First-principles data

1. Na2MgGeTe4 [I-42m]: r2SCAN calculated bandgap 0.57 eV
2. Y2RuNiZn [Imm2, #44], -1% biaxial strain in the (001) plane: mBEEF calculated bandgap 0.00 eV
3. Si3C [P-3m1, #164], +1% uniaxial strain along [11-20]: HSE06 calculated bandgap 0.00 eV
4. ramsdellite TiO2: DD-RSH-CAM calculated bandgap 5.23 eV; vs experimental value: TiO2 (I41/amd): band gap = 3.4 eV
5. LuRu2P2 [I4/mmm, #139]: HSE06 calculated bandgap 0.00 eV
6. BaLaTe2 [C2/m, #12]: HSEsol calculated bandgap 0.00 eV
7. 2H-SiC, +0.8% biaxial strain in the (11-20) plane: r2SCAN0 calculated bandgap 4.07 eV; vs experimental value: unstrained SiC (2H, P63mc): band gap = 3.3 eV (indirect)
8. HfZr2 [P6/mmm, #191], -0.5% biaxial strain in the (0001) plane: r2SCAN+SOC calculated bandgap 0.00 eV; vs experimental value: unstrained HfZr2 (phase not stated): band gap = 0 eV (a metal, no gap)
9. HfRuAl2 [F-43m, #216], on the lattice of TiRuAl2: rSCAN calculated bandgap 0.44 eV
10. Pd2Tl3 [P-3m1, #164], -1.6% biaxial strain in the (10-10) plane: r2SCAN calculated bandgap 0.00 eV
11. Au2CrO2 [P-3m1, #164], -0.5% biaxial strain in the (0001) plane: HISS calculated bandgap 0.00 eV
12. Ag2HgGeTe2S2 [C2, #5]: sX-LDA calculated bandgap 0.55 eV
13. MoCu3 [Fm-3m, #225]: HSE06 calculated bandgap 0.00 eV
14. As5P3 [P3m1, #156]: rVV10 calculated bandgap 0.00 eV
15. VN2S6 [R3], +2.25% biaxial strain in the (0001) plane: HSE06+D3(BJ) calculated bandgap 0.00 eV
16. Cs2Na2OAt2 [I4/mmm, #139]: HSE12s+SOC calculated bandgap 2.50 eV